DFT results

Task: estimate the r²SCAN result for rhombohedral NaBiZr2O6 (sodium bismuth zirconium oxide) [No. 146] (-1% biaxial strain parallel to (10-10)).
Answer: cell volume per atom 13.5 Å³/atom

Task: estimate the AM05 result for rock-salt TiN [Fm-3m].
Answer: cell volume per atom 9.4 Å³/atom
In the lab, it shows a volume of 9.49 Å³/atom (diffraction).

Task: estimate the GGA-PBE result for tetragonal Sn2P (tin phosphide) [No. 141] (+0.75% biaxial strain parallel to (001)).
Answer: cell volume per atom 24.8 Å³/atom

Q: What does GGA-PBEsol give for CdSiO3 [Imm2]?
A: The cell volume per atom is 9.8 Å³/atom.
Experimentally, CdSiO3 (P21/c) has a volume of 12.62 Å³/atom (293 K, diffraction).

Task: estimate the PET-OMat-S (machine-learned potential) result for tetragonal MnFeAs (manganese iron arsenide) [No. 129].
Answer: cell volume per atom 13.6 Å³/atom
In experiments on it, the volume is 14.00 Å³/atom (diffraction).

Q: What does GFN1-xTB (tight binding) give for CuAgBr2 [P-4m2]?
A: The cell volume per atom is 27.8 Å³/atom.

Task: estimate the GGA-PBEsol result for β-WP2.
Answer: cell volume per atom 14.5 Å³/atom
Experiment gives it a volume of 14.64 Å³/atom (diffraction).

Q: What does GGA-PBE give for hexagonal GaP (+0.8% biaxial strain parallel to (10-10))?
A: The cell volume per atom is 21.1 Å³/atom.
In experiments on unstrained GaP (F-43m), the volume is 20.24 Å³/atom (diffraction).

Q: What does PET-MAD-S 1.6 (machine-learned potential) give for monoclinic AlGaHfMoO8 [No. 8] (+1.2% biaxial strain parallel to (010))?
A: The cell volume per atom is 12.5 Å³/atom.

Task: estimate the GGA-PBE result for NaCl-type GdN (-0.5% biaxial strain parallel to (110)).
Answer: cell volume per atom 15.4 Å³/atom
Experiment gives unstrained GdN (Fm-3m) a volume of 15.62 Å³/atom (diffraction).

Task: estimate the GGA-PBE result for hexagonal CaZrIr6Si4 (calcium zirconium iridium silicide) [No. 191] (under an applied pressure of 6 GPa).
Answer: cell volume per atom 15.8 Å³/atom

Task: estimate the GGA-PBE result for beta-tin Si.
Answer: cell volume per atom 15.3 Å³/atom
As measured, Si (Fd-3m) has a volume of 20.02 Å³/atom (diffraction).